HSE06 predicts that the (11-20) face of wurtzite zinc oxide (9.9 Å film) has a calculated energy band gap of 2.8 eV. In the lab, bulk ZnO (wurtzite, P63mc) shows a band gap of 3.35 eV (300 K, direct).
PBE predicts that Mg2ZnO3 (magnesium zinc oxide) in C2/m has a calculated energy band gap of 2.7 eV.
PBE+D3(BJ) predicts that Sb4Ga2Se6Te3 in Cm has an average spacing between neighboring layers of 9.449 Å.
HSE03 gives the (110) surface of Pb2TeS in P4/mmm (6.3 Å film) a calculated direct band gap of 1.159 eV.
PBE predicts that the (11-20) face of Co2NiSiGe in P-6m2 (3.8 Å film) has a DOS near E_F (about ±0.2 eV) of 1.016 states/eV per atom.
PBE predicts that the (110) surface of YScInN3 in I4mm (9.5 Å film) has an ionization energy of 3.7 eV.
PBE predicts that substitutional phosphorus on the selenium site in a sheet of SiSSe (1 in 12) (remark: doubtful) has a work function Φ of 5.6 eV.
PET-OMAD-S (machine-learned potential) gives GeSnSi4N8 in Pm a bulk modulus B of 180 GPa.
PBE+D3(BJ) gives a two-dimensional structure of Bi4Se5Te in C2/m (2 layers) a cleavage energy of 0.4 J/m².
r2SCAN gives Si substituting for As in Ag3AsO4 in P-43n (1 in 4) (remark: doubtful) a DOS near E_F (about ±0.4 eV) of 0.191 states/eV per atom.
MACE-MPA-0 (machine-learned potential) predicts that Li3GaIn2O6 in C2/m has a θ_D from elastic constants of 460.7 K.
PET-OMAD-S (machine-learned potential) predicts that magnesium tin nitride (MgSnN2) in P3m1 has a bulk modulus B of 122 GPa.
PW91 gives the (110) face of Ba2AgSb (barium silver antimonide) in Fm-3m (5.8 Å film) (remark: doubtful: it includes the strain energy of another functional's geometry) a surface formation energy of 0.4 J/m².
PBE gives the (110) face of Li2ClF in P4/mmm (7.2 Å film) (remark: doubtful: the cells may differ in a second way, such as a distortion that only some of them made, so their differences needn't come from the stated change) an E_vac − E_CBM of 1.3 eV.
rev-vdW-DF2 gives a neutral Te vacancy (site 6 of 6) in Mo4SSeTe6 in P3m1 (36-atom cell) a mean radial shift ⟨Δr⟩ of the defect's first neighbours (negative if inward) of 0.003 Å and a displacement d_max of the most displaced host atom of 0.051 Å.
PBE gives Ga5P3NAs in Cm an excess enthalpy over a mechanical mixture of Cm Ga5P4As and Cm Ga5N4As of 57.85 meV/atom.
LDA gives neutral nickel on the silicon site (site 2 of 2) in NiSi3P4 in I-42m (32-atom cell, from the pure elements) (remark: doubtful: it includes the strain energy of another functional's geometry) a defect formation enthalpy ΔH_f of 0.2 eV.
PET-OMAD-S (machine-learned potential) predicts that the (100) surface of HfZrN2 in Pmmn (9.4 Å film) has a surface formation energy of 2.5 J/m².
LDA gives the (11-20) face of GaInAsSb in R3m (8.5 Å film) a mean nearest-neighbour distance of 2.543 Å, a slab thickness between the outermost nuclei of 7.601 Å and a minimum atomic pair distance r_min of 2.442 Å.
PBEsol gives body-centered cubic strontium (remark: doubtful) a directionally averaged bare plasma frequency of 2.586 eV.
PET-OMat-S (machine-learned potential) predicts that the (110) face of zinc-blende gallium antimonide in F-43m (13.2 Å film) has a surface formation energy of 0.4 J/m².
PBE+D3(BJ) gives substitutional iodine on the selenium site (site 3 of 6) in Sn3HfS2Se6 in P3m1 (1 in 18) an energy of substitution of 0.1 eV.
rev-vdW-DF2 predicts that substitutional bismuth on the tellurium site (site 2 of 3) in MoWSeTe3 in P-3m1 (1 in 18) has a unit cell dimension a of 3.472 Å, a c of 27.74 Å, a mean dopant–neighbour distance over the 3 closest atoms of 2.884 Å and a relative variation of the volume per atom of -0.025 %.
PBEsol predicts that W substituting for Mo in FeMoAs2 in Pmn21 (25% W) has a DOS near E_F (about ±0.4 eV) of 0.715 states/eV per atom, a spin polarization P close to the Fermi level of -45.15 %, a net spin magnetic moment per cell of 8.024 Bohr magnetons and a max. atomic spin moment m_s of 1.947 Bohr magnetons.
MACE-MPA-0+D3(BJ) (machine-learned potential) gives Zn2HgCdSeS3 in Pm a volume per atom of 23 Å^3/atom.
PBE gives the (11-20) surface of NaSnP in P63mc (7.9 Å film) a surface formation energy of 0.5 J/m².
PET-OMat-S (machine-learned potential) predicts that intermetallic Mo2Fe in Fmmm has a volume per atom of 14 Å^3/atom.
TPSS predicts that the (010) face of Ba3Cd2Sb4 (barium cadmium antimonide) in C2/m (9.9 Å film) (remark: doubtful: it includes the strain energy of another functional's geometry) has a surface formation energy of 0.5 J/m².
r²SCAN+rVV10 predicts that substitutional bismuth on the niobium site in NbWSe4 (niobium tungsten selenide) in P-3m1 (16.7% Bi) has a unit cell dimension a of 3.422 Å, a c of 26.09 Å, a mean dopant–neighbour distance over the 6 closest atoms of 2.843 Å and a relative variation of the volume per atom of 2.469 %.
r²SCAN+D3(BJ) gives a two-dimensional structure of rhombohedral bismuth triiodide (3 layers) an ionization energy of 6.6 eV. Measurements on BiI3 (R-3) find an ionisation energy of 6.3 eV (film, ultraviolet photoelectron spectroscopy).
PBE0@PBE predicts that TaPO5 in C2/c has a calculated largest E_g near the Fermi energy of 6.275 eV and a calculated energy gap between occupied and unoccupied states of 6.275 eV.
SevenNet-l3i5 (machine-learned potential) predicts that MoNi in P4/mmm (remark: without LO-TO splitting) has a highest optical phonon frequency at Γ of 257 cm-1.